Calculations on Sr2PbTi3O9 [P4/mmm] (+1% biaxial strain in the (001) plane, other dimensions held) with PBE (remark: doubtful) yield a hole mass (harmonic mean over directions) of 1.543 m_e.

With r2SCAN, we obtain for cubic barium titanate (-1.6% uniaxial strain along [110]) an energy relative to the unstrained cell of 3.147 meV/atom and a uniaxial stress, positive in tension of -4.992 GPa.

With PBE, we obtain for Co3TlN [Pm-3m] a formation energy of 0.17 eV/atom.

Calculations on Pt3IrAl4 [R3] (+1% uniaxial strain along [0001]) with PBEsol yield a lattice constant a of 6.860 Å, a lattice constant c of 8.460 Å, a density of 12.79 g/cm³, a mean distance to the nearest neighbour of 2.569 Å, a shortest distance from Pt to its first shell of neighbours of 2.574 Å and a longest distance from Pt to its first shell of neighbours of 3.027 Å.

With PET-OMat-S (machine-learned potential), we obtain for MgSn3O4 [Pm] (remark: without LO-TO splitting) a highest zone-center phonon of 551 cm-1.

Calculations on Fe5Co2Pd2Ni [Amm2] (-2% uniaxial strain along [100]) with EAM (force field) (remark: doubtful: it relaxed to a cell whose proportions differ from the given one's by over 8%) yield a volume of 12.1 Å³/atom.

Calculations on Na2SnTeO6 [R-3] with PBEsol yield a formation energy of -1.55 eV/atom.

With PBE, we obtain for TaVC2 [R-3m] a volume of 10.2 Å³/atom.

Calculations on Sr2ZrHfO6 [C2/m] with PBE (remark: doubtful) yield a hole mass (harmonic mean over directions) of 2.237 m_e.

Calculations on MnGa4 [Im-3m] (-3% uniaxial strain along [110], other dimensions held) with PBE yield a largest spin moment on one atom of 1.110 μB, an energy relative to the unstrained cell of 9.087 meV/atom and a uniaxial stress, positive in tension of -5.664 GPa. Experimentally, unstrained MnGa4 (cubic PtHg4 type, Im-3m) has an ordered moment of 0.8 μB (for Mn, 1.5 K, neutron powder diffraction).

With WC, we obtain for Pb4Mg4S7Se [Cm] (-1% biaxial strain in the (100) plane) a hole mass (harmonic mean over directions) of 0.356 m_e.

With PBEsol, we obtain for In2Ga5P7 [R3m] (+3% uniaxial strain along [1-100]) a theoretical band gap of 0.71 eV.